formula & symmetry & system & measured & functional & remark & highest zone-center phonon [cm⁻¹] \\
\hline
Be2TiGeO6 & R3, No. 146 & - & - & PBE & without LO-TO splitting & 778 \\
Al5Sb3As2 & I-4m2, No. 119 & - & - & PET-MAD-S 1.6 (machine-learned potential) & without LO-TO splitting & 358 \\
NbMoN2 & P-6m2 & - & - & PET-OMat-S (machine-learned potential) & without LO-TO splitting & 540 \\
SnZr2O6 & C2 & - & - & PBEsol & without LO-TO splitting & 912 \\
anatase TiO2 & I41/amd & +3% biaxial strain in the (001) plane, other dimensions held & unstrained TiO2 (anatase, I41/amd): highest zone-centre phonon 639 cm⁻¹ (powder, Raman) & PET-MAD-S 1.6 (machine-learned potential) & without LO-TO splitting & 533 \\
Mg2CuCd & Fm-3m, No. 225 & - & - & SevenNet-0 (machine-learned potential) & without LO-TO splitting & 208 \\
Re3FeSi4 & R3, No. 146 & - & - & PET-OMat-S (machine-learned potential) & without LO-TO splitting & 444 \\
Cd2SSe & P3m1, No. 156 & +0.5% uniaxial strain along [0001] & - & Stillinger-Weber (force field) & without LO-TO splitting & 362 \\
Ga2InSbAs2 & P3m1 & - & - & PBEsol & without LO-TO splitting & 244 \\
rock-salt InAs & Fm-3m & +0.8% biaxial strain in the (111) plane & unstrained InAs (zinc blende, F-43m): highest zone-centre phonon 217.3 cm⁻¹ (300 K, Raman) & GFN1-xTB (tight binding) & without LO-TO splitting & 211 \\
calcite-type AlBO3 & R-3c & +1.5% biaxial strain in the (0001) plane & - & PBEsol & without LO-TO splitting & 1213 \\
TaAg & P4/nmm, No. 129 & on the lattice of ZrAg & - & PET-OMAD-S (machine-learned potential) & without LO-TO splitting & 138 \\